Simulation summary

Formula & Symmetry & Case & Method & Remark & Volume [Å³ per atom] & measured \\
\hline
Hf$_2$TiN$_3$ (hafnium titanium nitride) & P$\bar{3}$m1 & - & r2SCAN meta-GGA & - & 10.9 & - \\
rock-salt BaS & Fm-3m & +1.5% biaxial strain in the (111) plane & DFT (PBEsol) & - & 32.4 & unstrained BaS (Fm-3m): volume 32.58 Å³/atom (diffraction) \\
InGaN$_2$ (indium gallium nitride) & R3m & +2.4% [0001] uniaxial strain & GFN1-xTB (tight binding) & - & 15.1 & - \\
Ga$_4$As$_3$Sb & P3m1 & - & DFT (PBEsol) & - & 24.1 & - \\
Ge & - & at a pressure of 3 GPa & MS2 & - & 22.0 & Ge (Fd-3m) at ambient pressure: volume 22.64 Å³/atom (298 K, diffraction) \\
Pd & - & - & DFT (PBEsol) & - & 14.5 & volume 14.75 Å³/atom (diffraction) \\
Cu-Al compound CuAl & Pm$\bar{3}$m & - & EAM (force field) & - & 14.0 & CuAl (C2/m): volume 14.03 Å³/atom (diffraction) \\
delafossite CuRhO$_2$ & R$\bar{3}$m & - & optB88-vdW & - & 12.2 & volume 11.71 Å³/atom (diffraction) \\
LaCuO2 & C2/m & - & DFT (PBEsol) & doubtful: it relaxed to a cell whose proportions differ from the given one's by over 8% & 17.7 & LaCuO2 (R-3m): volume 18.10 Å³/atom (diffraction) \\
In$_2$GaN$_3$ (indium gallium nitride) & P$\bar{3}$m1 & (0001)-plane biaxial strain: +3% & DFT (PBEsol) & - & 12.0 & - \\
TaZrC$_2$ (tantalum zirconium carbide) & P$\bar{4}$m2 & - & DFT (PBEsol) & - & 14.8 & - \\
B$_2$AsSb & P$\bar{4}$m2 & - & DFT (PBE) & - & 16.1 & - \\
MgB$_2$C$_2$ & P$\bar{3}$m1 & - & PBE+D3 & - & 7.4 & - \\
CdTl$_2$Te$_4$ (cadmium thallium telluride) & I$\bar{4}$ & - & PBE+D4 & - & 35.9 & - \\
α-AlF$_3$ & R$\bar{3}$c & - & PET-MAD-S 1.6+D3(BJ) (machine-learned potential) & - & 10.5 & volume 10.90 Å³/atom (diffraction) \\
Ni-Cu compound NiCu$_2$ & Immm & - & EAM (force field) & - & 11.5 & - \\
MgO (magnesium oxide) & - & - & PET-OMAD-S (machine-learned potential) & - & 9.4 & volume 9.33 Å³/atom (298 K, diffraction) \\
Na-Pd compound NaPd & Fd$\bar{3}$m & - & MACE-MPA-0 (machine-learned potential) & - & 18.7 & - \\
YGaN$_2$ (yttrium gallium nitride) & P$\bar{4}$m2 & (110)-plane biaxial strain: -0.75% & PW91 & - & 15.0 & - \\
Be-Cu compound BeCu & R$\bar{3}$m & - & DFT-LDA & - & 9.1 & BeCu (Pm-3m): volume 9.82 Å³/atom (diffraction) \\
LaAuGe (lanthanum gold germanide) & P6$_3$mc & at a pressure of 1 GPa & DFT (PBEsol) & - & 22.7 & LaAuGe (P63mc) at ambient pressure: volume 23.45 Å³/atom (diffraction) \\
vacancy-ordered double perovskite Cs$_2$SnBr$_6$ & Fm$\bar{3}$m & - & DFT (PBEsol) & - & 35.1 & - \\
otavite (CdCO$_3$) & - & - & r2SCAN meta-GGA & - & 11.6 & volume 11.39 Å³/atom (diffraction) \\
B2 CoAl & Pm$\bar{3}$m & - & DFT (PBEsol) & - & 11.2 & - \\
fcc NbH$_2$ & - & - & r2SCAN meta-GGA & - & 7.8 & volume 7.92 Å³/atom (diffraction) \\
wurtzite ZnS & - & - & r2SCAN meta-GGA & - & 19.6 & volume 19.81 Å³/atom (diffraction) \\
Mo2PtCu & P4mm & - & PET-OMat-S (machine-learned potential) & - & 14.9 & - \\
wurtzite CdS & P63mc & - & DFT (PBEsol) & - & 24.8 & volume 25.12 Å³/atom (diffraction) \\
2H-SiC & P6$_3$mc & (10$\bar{1}$0)-plane biaxial strain: +1.5% & DFT (PBEsol) & - & 10.6 & unstrained SiC (P63mc): volume 10.34 Å³/atom (diffraction) \\
half-Heusler LiZnAs & - & - & DFT-LDA & - & 16.3 & - \\
Ag-Cu-Sn compound AgCuSn$_2$ & Pmm2 & - & MACE-MPA-0 (machine-learned potential) & - & 21.8 & - \\
NaCl-type RbBr & - & at a pressure of 3 GPa & DFT (PBE) & - & 36.5 & RbBr (Fm-3m) at ambient pressure: volume 40.65 Å³/atom (diffraction) \\